Simulation summary

## Pb₃HgMgTe₅ (No. 160), uniaxial strain ∥ [0001]: +0.8%
GGA-PBE results
lattice parameter a: 4.496 Å
c lattice constant: 55.65 Å
crystal density: 7.590 g/cc
mean NN distance: 3.145 Å
smallest first-neighbour distance of lead: 3.238 Å
longest Pb bond length in the first coordination shell: 3.307 Å

## cubic perovskite lanthanum aluminum oxide
GGA-PBE results
mean atomic volume: 11.1 Å3/atom
experiment: volume = 11.08 Å³/atom (diffraction)

## Si₃C₂Ge (No. 44)
LAK results
density of states N(E) averaged over approximately E_F ± 0.2 eV: 0.118 states/eV per atom

## B2 cobalt monoaluminide, in the CoFe lattice
GGA-PBEsol results
remark: without LO-TO splitting
highest Γ-point phonon frequency: 358 1/cm

## TaP (P-6m2), on the lattice of MoP
PET-OMAD-S (machine-learned potential) results
second-order elastic constant C44: 271.8 GPa

## cotunnite (PbCl2) (Pnma), +3% biaxial strain in the (001) plane
r²SCAN results
lattice parameter a: 7.889 Å
lattice parameter b: 4.686 Å
c lattice constant: 8.926 Å
crystal density: 5.598 g/cc
mean NN distance: 2.833 Å
smallest first-neighbour distance of lead: 2.790 Å
experiment: PbCl2 (Pnma): a = 7.608, b = 4.525, c = 9.03 Å (diffraction, on the paper's own axes); unstrained PbCl2 (cotunnite, Pnma): density = 5.85 g/cm³

## WCu₅ (No. 167)
GGA-PBE results
density of states N(E) averaged over approximately E_F ± 0.4 eV: 0.705 states/eV per atom

## Ge₂ZrTiO₆ (No. 107)
r2SCAN+rVV10 results
wavenumber of the lowest-lying optical phonon at the Brillouin zone centre (negative if imaginary): -222.7 1/cm

## rock-salt scandium mononitride (No. 225)
vdW-DF results
remark: doubtful: it includes the strain energy of another functional's geometry
ΔE_f: -2.20 eV/atom
experiment: formation enthalpy = -68 kcal/mol (298 K)

## nickel diiodide (No. 12)
rVV10 results
largest local magnetic moment (spin contribution): 1.252 μ_B
experiment: ordered moment = 1.6 μB (for Ni, 4.2 K)

## NiAs-type ScTe (P63/mmc)
MACE-MPA-0 (machine-learned potential) results
wavenumber of the lowest-lying optical phonon at the Brillouin zone centre (negative if imaginary): 110.7 1/cm

## Co4AgCu3 (I4/mmm), +0.8% uniaxial strain along [001]
LDA results
density of states N(E) averaged over approximately E_F ± 0.2 eV: 1.051 states/eV per atom
spin polarization near the Fermi level: -72.99 %
largest local magnetic moment (spin contribution): 1.751 μ_B

## K3NiV2O8 (P-3m1)
PBE+U results
lattice parameter a: 5.773 Å
c lattice constant: 7.556 Å

## ScInN₂ (No. 164)
rSCAN results
direction-averaged hole mass m_h (harmonic mean): 0.439 m₀

## L12 Pt₃Zn
GGA-PBEsol results
wavenumber of the lowest-lying optical phonon at the Brillouin zone centre (negative if imaginary): 111.6 1/cm

## TiVO₄ (No. 11)
MACE-MPA-0 (machine-learned potential) results
mean atomic volume: 17.0 Å3/atom